## ordered CuIn0.5Ga0.5Se2 [I-4], +3% biaxial strain in the (100) plane
DFT (PBE) results
V/N: 25.2 Å³ per atom

## Cu3O4Zn [Pm-3m]
SevenNet-l3i5 (machine-learned potential) results
V/N: 9.6 Å³ per atom

## molybdenum monocarbide [P6_3/mmc], at 10 GPa
DFT (r2SCAN) results
V/N: 10.2 Å³ per atom

## Mo4STe7 [P3m1], +1.2% biaxial strain in the (0001) plane
rev-vdW-DF2 results
V/N: 24.7 Å³ per atom

## Au2Cu [P-3m1], -0.75% biaxial strain in the (0001) plane
SevenNet-l3i5 (machine-learned potential) results
V/N: 16.3 Å³ per atom

## α-silver difluoride, -3% uniaxial strain along [100]
DFT (LDA) results
V/N: 13.0 Å³ per atom
measured: unstrained AgF2 (Pbca): volume = 13.59 Å³/atom (diffraction)

## Fe4PdPt3 [Cmmm], -0.5% biaxial strain in the (010) plane
DFT (PBE) results
V/N: 13.9 Å³ per atom

## L10 NiPt
SevenNet-0 (machine-learned potential) results
V/N: 13.4 Å³ per atom

## CdCu2Sn [P-6m2], +2.4% biaxial strain in the (11-20) plane
DFT (PBE) results
V/N: 19.2 Å³ per atom

## WO3 [P-421m]
revPBE results
V/N: 14.6 Å³ per atom
measured: WO3 (P21/c): volume = 13.22 Å³/atom (diffraction)

## NbZn [P4/mmm]
DFT (PBEsol) results
V/N: 15.5 Å³ per atom

## fluorite-type nickel disilicide
GFN1-xTB (tight binding) results
V/N: 15.0 Å³ per atom
measured: volume = 13.17 Å³/atom (diffraction)

## SiTiV [R3m], at 12 GPa
PET-OMat-S (machine-learned potential) results
V/N: 14.5 Å³ per atom

## cotunnite-type SnCl2 [Pnma]
r2SCAN+rVV10 results
V/N: 25.9 Å³ per atom
measured: volume = 26.49 Å³/atom (diffraction)

## Hf3ZrO8 [P-4m2], at 12 GPa
PET-OMat-S (machine-learned potential) results
V/N: 10.7 Å³ per atom

## In3P2Sb [F222]
PET-MAD-S 1.6 (machine-learned potential) results
V/N: 28.6 Å³ per atom